First-principles data

Compound & Symmetry & Case & measured & Functional & Result \\
\hline
O6 Ti1 V3 & R3 & - & - & LDA & electronic density of states near the Fermi level (within about 0.2 eV) 0.791 states/eV per atom; spin polarization ratio near the Fermi energy 57.70 %; largest local magnetic moment (spin contribution) 1.478 μB \\
Ag1 Ir2 La2 & Immm & lattice fixed to that of La$_{2}$Ir$_{2}$Cu & - & rev-vdW-DF2 & electronic density of states near the Fermi level (within about 0.2 eV) 0.664 states/eV per atom \\
Fe3N & P6322 & - & ordered moment 2.2 μB (powder, for Fe, 4.2 K, time-of-flight neutron diffraction) & PBEsol & electronic density of states near the Fermi level (within about 0.2 eV) 0.859 states/eV per atom; spin polarization ratio near the Fermi energy -33.15 %; largest local magnetic moment (spin contribution) 1.886 μB \\
Nb2 S1 & P4/nmm & +1% axial strain in the [110] direction & - & LDA & electronic density of states near the Fermi level (within about 0.2 eV) 0.641 states/eV per atom; strain-induced change in total energy 1.329 meV atom⁻¹; stress along the uniaxial loading direction (positive for tension) 2.711 GPa \\